Calculated properties

trigonal Sn₂MoSe₂Te₄ [P3m1]; r2SCAN+rVV10; density of states within about 0.2 eV of the Fermi energy: 0.455 states/eV per atom
tetragonal ZnSn₃O₄ [P4mm]; hybrid DFT (HSE06); computed electronic band gap: 1.0 eV
triclinic C₄H₁₂F₄O₂S₂Sn₂ [P-1], pressurized to 6 GPa; r2SCAN+D3(BJ)-ATM; cell volume per atom: 9 A^3/atom; vs expt.: C4H12F4O2S2Sn2 (P-1) at ambient pressure: volume = 11.90 Å³/atom (100 K, diffraction)
monoclinic BaCa₂Ag₃O₆ [C2/m]; MACE-MPA-0 (machine-learned potential); ΔHf: -1.6 eV per atom
KAlSe2 [I4/mcm], +2.4% biaxial strain in the (001) plane; MACE-MPA-0 (machine-learned potential); elastic strain energy: 4.561 meV per atom; average in-plane stress (tensile positive): 1.045 GPa
triclinic C₆H₈B₂O₄ [P-1], (010) biaxial strain, ε∥ = +2.4%, ε⊥ = 0; N12-SX; computed electronic band gap: 4.4 eV
orthorhombic LaSc₃O₆ [Imm2]; AM05; me*: 1.70 m_e
trigonal U₂PN₂ [P-3m1]; hybrid DFT (HSE06) (remark: doubtful); cell volume per atom: 17 A^3/atom